DFT results

Formula	Space group	Case	measured	Theory	Remark	Total magnetic moment per atom [Bohr magnetons per atom]
europium ruthenium germanide (EuRuGe2)	No. 62	-	-	PBE+U	-	0.00
titanium tantalum vanadium sulfide (Ti2TaVS8)	No. 35	+1.5% (100) biaxial strain	-	HSE06	-	0.15
intermetallic Ta2Fe3Ga	No. 194	-	-	WC	-	0.73
CoFe	R-3m	+1.5% uniaxial strain along [0001], other dimensions held	unstrained CoFe (phase not stated): saturation moment per atom = 2.4 μB (293 K)	PBEsol	-	2.03
intermetallic NiMn	No. 38	10 GPa	-	rev-vdW-DF2	-	0.00
Mo2S3Se3V	No. 156	using the NbMo2S3Se3 cell parameters	-	LDA	-	0.05
Mn2BiSb2O7	Cmc21	-	-	r2SCAN	-	0.00
Ni6MnO8	R-3m	+1% biaxial strain in the (0001) plane, other dimensions held	-	PBE	doubtful	0.20
CoNiO2	R-3m	-	-	PBEsol	-	0.25
LaMn2Ge2	I4/mmm	spins alternating (100) planes	LaMn2Ge2 (I4/mmm): saturation moment per atom = 0.624 μB (single crystal, 10 K, SQUID magnetometry)	PBE	-	0.00
BrINi	No. 160	-	-	rev-vdW-DF2	-	0.00
lithium chromium oxide (LiCr3O8)	No. 58	ε_[001] = +2%, uniaxial	-	vdW-DF-cx	not the ground state	0.25